Computed values

formula; space group; case; theory; remark; result; experimental value
WMoSe2Te2; #31; nanosheet, 2 layers thick; r2SCAN+D3(BJ); -; "mean distance to the nearest neighbour 2.614 Å; height between the outermost atoms 10.73 Å; mean spacing of the layers 6.809 Å"; -
rhombohedral Bi2Se3; -; nanosheet, 2 layers thick; HSE; -; calculated band gap 0.92 eV; Bi2Se3 (tetradymite-type layered, R-3m): optical gap 0.82 eV (few layers, film, 2 layers, optical absorption)
ScS; Immm; Zr substituting for Sc, under -0.75% of biaxial strain in the (110) plane, 12.5% Zr; GGA-PBE; -; density of states within about 0.4 eV of the Fermi level 0.517 states/eV per atom; -
B3PN2; #36; -; GGA-PBE; -; static dielectric constant 8.4; -
SnPtSe4; #15; nanosheet, 2 layers thick; PBE+D3(BJ); -; "mean distance to the nearest neighbour 2.549 Å; height between the outermost atoms 8.642 Å; mean spacing of the layers 5.609 Å"; -
GaAl2B3N6; #8; Vac_Al[0] center (4-fold site), supercell size: 36 atoms; r2SCAN+D4; doubtful: the moment doesn't fit the electron count, so bands are partly filled on this k-mesh; "net spin moment of the cell 2.646 μB; largest spin moment on one atom 0.624 μB"; -
Fe; -; (001) thin film, ~13 Å thick; WC; -; net magnetic moment 2.44 μB/atom; -
(11-20)-oriented GaSbP6 surface; #160; thickness t = 10.9 Å; GGA-PBEsol; -; "mean distance to the nearest neighbour 2.292 Å; distance between the film's outermost nuclei 10.28 Å; shortest distance between two atoms 2.190 Å"; -
(100)-oriented AgPt3Au2 surface; #5; thickness t = 9.3 Å; MACE-MPA-0 (machine-learned potential); -; surface energy 0.99 J/m2; -
Mg2CdZn3Te6; P3m1; Sb substituting for Te (site 4 of 6), 4.17% Sb; GGA-PBEsol; doubtful: the moment doesn't fit the electron count, so bands are partly filled on this k-mesh; "net spin moment of the cell 0.555 μB; largest spin moment on one atom 0.077 μB"; -
Pt3S2Se4; C2/m; neutral Se vacancy (site 1 of 2), 27-atom cell; LDA; doubtful; density of states within about 0.4 eV of the Fermi level 0.279 states/eV per atom; -
(110)-oriented SrB6 surface; #221; thickness t = 8.9 Å; r²SCAN; -; surface energy 3.03 J/m2; -
(100)-oriented HfCoNiSi2 surface; #119; thickness t = 3.7 Å; GGA-PBE; -; density of states within about 0.2 eV of the Fermi level 0.636 states/eV per atom; -
NaCl-type SnSe; -; Sn_Se[0] center, supercell size: 32 atoms; GGA-PBE; -; calculated gap between filled and empty levels 0.000 eV; -
c-BAs; -; -; LDA; -; formation energy -0.04 eV/atom; -
(110)-oriented RuIr surface; #123; thickness t = 11.4 Å; GGA-PBE; -; density of states within about 0.2 eV of the Fermi level 1.194 states/eV per atom; -